Cs3KAg2Sb2 (cesium potassium silver antimonide) [Pm] by r2SCAN -> bulk modulus K 16 GPa
CoAg4Cu5 [P3m1] by PET-OMat-S (machine-learned potential) -> elastic tensor component C44 27.04 GPa, ν_H 0.370, longitudinal sound speed in the polycrystalline material 4.147 km s⁻¹, S-wave velocity of the polycrystalline material 1.882 km s⁻¹, θ_D from elastic constants 260.2 K
Co2Ga3 [P-3m1] by MS2 (remark: doubtful: it includes the strain energy of another functional's geometry) -> E_f -0.25 eV per atom
intermetallic PdCu2Al [P4/mmm] by r2SCAN -> elastic tensor component C13 129.7 GPa, elastic tensor component C33 202.1 GPa, elastic tensor component C44 83.42 GPa, ν_H 0.346
Mg2BeCd2HgSe6 [Pm] by PBEsol -> E_f -0.71 eV per atom
intermetallic Ir7Al [I4/mmm], on the lattice of Ni7Al by LDA -> electronic density of states near the Fermi level (within about 0.2 eV) 0.501 states/eV per atom
intermetallic TiFeGa [I4mm] by PBEsol -> magnetic moment 0.31 μB per atom
Ba2BiCl (barium bismuth chloride) [R-3m] by SCAN+rVV10 -> mean atomic volume 39.3 Å³/atom
BeCu2SnSe4 (beryllium copper tin selenide) [Ama2] by PET-OMat-S (machine-learned potential) -> E_f -0.34 eV per atom
YCuTe2 (yttrium copper telluride) [P-3m1] by AM05+U -> mean atomic volume 25.0 Å³/atom
SrMnAs2 [I4/mmm], at 1.5 GPa by PBEsol+DMFT -> largest long-lived d-shell local moment in the paramagnetic state 4.283 μB, max. d-shell μ_inst 4.369 μB
intermetallic TaCr4Al3 [P4/mmm] by PET-OMat-S (machine-learned potential) -> bulk modulus K 138 GPa
CsOsBr6 (cesium osmium bromide) [R-3m] by LDA -> magnetic moment 0.38 μB per atom
NiCo2HfO6 (nickel cobalt hafnium oxide) [R3], +1.6% biaxial strain in the (0001) plane by PBEsol -> mean in-plane stress σ_∥ (positive = tensile) 4.772 GPa
Sc3PbO (scandium lead oxide) [Pm-3m] by LDA -> electronic density of states near the Fermi level (within about 0.2 eV) 0.959 states/eV per atom
MgIn2SeSTe2 [P1], P1 order with 50% unlike pairs by MACE-MPA-0+D3(BJ) (machine-learned potential) -> E_f -0.60 eV per atom
KBiN2 [Fd-3m] by PBEsol -> mean atomic volume 27.1 Å³/atom
NbS2 (niobium sulfide) [P-6m2] by rev-vdW-DF2 -> R(589 nm) 27.50 %, refractive index at 589 nm 3.184, extinction coefficient at 589 nm 0.244, refractive index at 193 nm 1.747, extinction coefficient at 193 nm 2.137
Rb3RhH6 (rubidium rhodium hydride) [Fm-3m] by PET-MAD-S 1.6 (machine-learned potential) -> mean atomic volume 16.2 Å³/atom
GeTiO4 [C2] by PBEsol (remark: doubtful) -> mean nearest-neighbour (NN) spacing 1.757 Å, angle between the a and c axes of the conventional cell 90.89 °
Cd5Be2S6Se [R3m] by PET-OMat-S+D3(BJ) (machine-learned potential) -> bulk modulus K 62 GPa
intermetallic Co4Ni3Cu [P2/m], +2% uniaxial strain along [010] by PBEsol -> unit-cell edge length a 4.258 Å, lattice constant b 2.489 Å, lattice constant c 8.125 Å, density 9.326 g cm⁻³, mean nearest-neighbour (NN) spacing 2.436 Å, distance from nickel to the closest atom in its first coordination shell 2.425 Å
intermetallic FeCoPb [P6_3/mmc] by rev-vdW-DF2+SOC -> electronic density of states near the Fermi level (within about 0.2 eV) 1.243 states/eV per atom, largest local magnetic moment (spin contribution) 2.700 μB, max. abs. orbital moment on a single atom 0.110 μB
intermetallic Rh5Co [P-3m1] by vdW-DF-cx (remark: doubtful: it includes the strain energy of another functional's geometry) -> E_f 0.03 eV per atom
Hf2Co6C [Fm-3m] by PBEsol -> calculated E_g 0.00 eV
Ti2MoTe6 (titanium molybdenum telluride) [C2/m] by rVV10 -> magnetic moment 0.11 μB per atom
epsilon-Co [P4_132] by PBEsol+DMFT -> largest long-lived d-shell local moment in the paramagnetic state 0.816 μB, max. d-shell μ_inst 1.633 μB, mass enhancement factor 2.164
CdHg2Zn2Te5 (cadmium mercury zinc telluride) [R3m] by SevenNet-l3i5 (machine-learned potential) -> elastic tensor component C44 12.28 GPa, ν_H 0.328, longitudinal sound speed in the polycrystalline material 2.963 km s⁻¹, S-wave velocity of the polycrystalline material 1.499 km s⁻¹, θ_D from elastic constants 154.7 K
SrAg2Si2 (strontium silver silicide) [I4/mmm], +2% biaxial strain in the (001) plane by PET-OMAD-S (machine-learned potential) -> mean atomic volume 20.0 Å³/atom [measured: unstrained SrAg2Si2 (I4/mmm): volume = 20.11 Å³/atom (diffraction)]
body-centered cubic Ag, at 5 GPa by r²SCAN-L -> electronic density of states near the Fermi level (within about 0.2 eV) 0.277 states/eV per atom, mean carrier speed at the Fermi energy 13.98 10⁵ m/s
Mn2S3 (manganese sulfide) [R-3c] by PBEsol -> unit-cell edge length a 5.686 Å, lattice constant c 15.54 Å, density 4.718 g cm⁻³, mean nearest-neighbour (NN) spacing 2.271 Å
intermetallic WMn4Al [F-43m] by MACE-MPA-0 (machine-learned potential) -> E_f -0.18 eV per atom